First-principles data

LaBr₃(ClO₂)₂ in C2/m; r2SCAN; net moment 0.00 μB per atom
InGa₃AsP₃ in Cm; a fit to the RPA's screening (on r²SCAN's bands); inverse range of the screening 1.22 Å⁻¹
LiSc₂AuSn₂ in P4̄m2; r²SCAN+rVV10; volume 21.7 Å³ per atom
NdBi₂O₄I in P4/mmm; r2SCAN; volume 19.3 Å³ per atom [measured: volume = 18.84 Å³/atom (diffraction)]
RaPtSb in P-6m2; PBEsol; resistivity at 300 K 60.5 μΩ cm
Cr₄ZnB₄ in Immm; r2SCAN; largest atomic moment 1.84 μB; magnetisation 0.00 T; size of the spin polarisation at Fermi level 0.0 %; lead of parallel spins over the best other order -124 meV per magnetic atom
Li₃SrNi₃N₃ in Pmm2; r²SCAN+rVV10; spin polarisation of the current, negative for the minority spin 0.0 %; root-mean-square Fermi velocity 6.14 10⁵ m/s; lowest plasma frequency of any direction 0.90 eV; resistivity times mean free path 12.1 10⁻¹⁶ Ω m²; resistivity times mean free path, along the best axis 4.2 10⁻¹⁶ Ω m²; resistivity times mean free path, along the worst axis 364.8 10⁻¹⁶ Ω m²
TiMoTe in P4/nmm; r²SCAN+D4; volume 20.1 Å³ per atom
hydrophilite (calcium dichloride); HSE06; calculated least direct gap 6.89 eV; density 2.14 g/cm³ [measured: band gap = 10.5 eV (single crystal, XPS and quantum yield), density = 2.15 g/cm³ (hydrophilite)]
Hg₂Ta₃S₆ in P6̄m2; vdW-DF-cx; net moment 0.00 μB per atom
LiNiZnSi in F-43m; phonons alone in r²SCAN, at 300 K; mean free path of electrons at 300 K in r2SCAN 12.4 nm
CdSiN₂ in I4̄2d; r2SCAN; hole mass in the heaviest direction 1.40 mₑ; holes' distance to the next band at their edge 0.70 eV; electrons' least distance to the next band, among the states near their edge 1.44 eV; holes' least distance to the next band, among the states near their edge 0.30 eV
Zr₃As in Pnma; PBEsol, at 300 K with vibrations; volume at 300 K with vibrations by PBEsol 20.37 Å³ per atom
NaMg4Tl4Pb in P4/m; PBEsol, at 300 K with vibrations; volume at 300 K with vibrations by PBEsol 25.14 Å³ per atom
Na₂Pb₂O₃ in I2₁3; an optimally tuned hybrid with spin-orbit coupling; calculated band gap 1.49 eV
Th₄SbTe₃ in Im3̄m; r2SCAN; width of the hyperbolic range of photon energy 0.00 eV; chroma C* 0.00; lightness L* 69; redness a* 0.00; yellowness b* 0.00; least plasma energy over polarisations 4.19 eV